Computed values

K$_{6}$HgSe$_{4}$ [P6$_{3}$mc]
functional: r2SCAN+rVV10
volume: 32.9 Å3/atom

Er$_{2}$H$_{2}$IBr$_{3}$ [P3m1]
functional: r2SCAN+rVV10
enthalpy of formation: -1.65 eV/atom

BaPtGe2Si [I4mm]
functional: r2SCAN
theoretical E$_{g}$ (with SOC): 0.00 eV

Sn2Cu2Sm [P4/nmm, #129]
functional: r2SCAN
mass density: 8.32 g/cm^3

BaSrPbCl$_{6}$ [P$\bar{3}$1c]
functional: r2SCAN+rVV10
theoretical lowest direct energy gap with spin–orbit effects: 4.13 eV

KAgUSe$_{3}$ [Cmcm]
functional: r2SCAN+rVV10
theoretical direct gap E$_{g}$^dir: 0.51 eV

Pd5Cu4Au4 [I4/m]
functional: r2SCAN
absorptive part of the interband relative permittivity at 3 eV: 10
absorptive part of the interband relative permittivity at 5 eV: 5.3

Ba$_{2}$NF [Fd$\bar{3}$m]
functional: r2SCAN
5p-projected electron count per Ba site in the occupied bands: 5.9
normalized first moment of the occupied Ba 5p projected density of states about the VBM: -12.58 eV
2p-projected electron count per N site in the occupied bands: 4.8
normalized first moment of the occupied N 2p projected density of states about the VBM: -0.44 eV
2p-projected electron count per F site in the occupied bands: 5.7
normalized first moment of the occupied F 2p projected density of states about the VBM: -5.72 eV

MnCoGa$_{2}$ [I4/mmm]
functional: r2SCAN
volume: 13.1 Å3/atom
experiment: MnCoGa2 (Fm-3m): volume 12.47 Å³/atom (diffraction)

Nb2PdSn [Immm]
functional: r2SCAN
average Bader volume of Nb: 15.9 Å3
average Bader volume of Pd: 19.3 Å3
average Bader volume of Sn: 19.4 Å3

La$_{6}$Co$_{2}$Zn [Immm]
functional: r2SCAN
enthalpy of formation: -0.08 eV/atom

La$_{2}$Pd$_{4}$InSi$_{3}$ [P$\bar{4}$m2]
functional: r2SCAN
volume: 19.4 Å3/atom

PrCoGe$_{3}$ [I4mm]
functional: r2SCAN
450 nm reflectance: 52 %
550 nm reflectance: 59 %
633 nm reflectance: 58 %
650 nm reflectance: 58 %

Cs6NiSi2S8 [P-1]
functional: r2SCAN+rVV10
splitting of the top two valence bands: 0.01 eV

GdAu2Si2 [I4/mmm]
functional: r2SCAN
absorptive part of the interband relative permittivity at 3 eV: 16
absorptive part of the interband relative permittivity at 5 eV: 7.5

Y$_{2}$Ni$_{15}$Ru$_{2}$ [R$\bar{3}$m]
functional: r2SCAN
volume: 12.6 Å3/atom